Computed values

InGaPAs (R3m) was studied in HSE06@PBE, where its calculated E$_{gap}$ equals 0.74 eV.
Within PBE+D3(BJ), the SrBiO$_2$Cl (100) surface (Cmcm, no. 63) (11.4 Å thick film) is found to have a calculated E$_{gap}$ of 1.50 eV. Experimentally, bulk SrBiO2Cl (Cmcm) has a band gap of 3.5 eV (powder).
Within DFT (PBE), the Ga$_2$AlAs$_3$ (100) surface (Imm2, no. 44) (4.0 Å thick film) is found to have a calculated E$_{gap}$ of 1.75 eV.
Within DFT (PBE), the (110) surface of RbNaHI (P4mm) (12.3 Å film) is found to have a calculated E$_{gap}$ of 3.14 eV.
Within HSEsol, the (010) surface of CaF2 (Pnma) (7.1 Å film) is found to have a calculated E$_{gap}$ of 8.46 eV. Experimentally, bulk CaF2 (Fm-3m) has a band gap of 12.0 eV.
Within HSEsol, the (0001) surface of Te (P3121) (8.0 Å film) is found to have a calculated E$_{gap}$ of 0.00 eV. Experimentally, bulk Te (P3221) has a band gap of 0.33 eV.
Within HSE06@PBE, the In$_3$Ga$_2$P$_3$As$_2$ (010) surface (Cm, no. 8) (8.3 Å thick film) is found to have a calculated E$_{gap}$ of 1.78 eV.
the Ga$_3$P$_2$As (010) surface (Imm2, no. 44) (5.9 Å thick film) was studied in HSE06@PBE, where its calculated E$_{gap}$ equals 0.87 eV.
HfZr$_2$SnO$_8$ (P$\bar{1}$, no. 2) was studied in hybrid DFT (HSE06), where its calculated E$_{gap}$ equals 4.31 eV.
Within HSEsol, the (010) surface of InSc2BN4 (Cm) (3.4 Å film) (remark: doubtful: the cells may differ in a second way, such as a distortion that only some of them made, so their differences needn't come from the stated change) is found to have a calculated E$_{gap}$ of 2.47 eV.
Within DFT (PBEsol), the Cd$_3$ZnSe$_4$ (11$\bar{2}$0) surface (P3m1, no. 156) (4.2 Å thick film) is found to have a calculated E$_{gap}$ of 2.25 eV.
the zinc blende AlP (110) surface (11.6 Å thick film) was studied in HSE06@PBE, where its calculated E$_{gap}$ equals 1.96 eV. In experiments on bulk AlP (adamantine, F-43m), the band gap is 2.41 eV (300 K).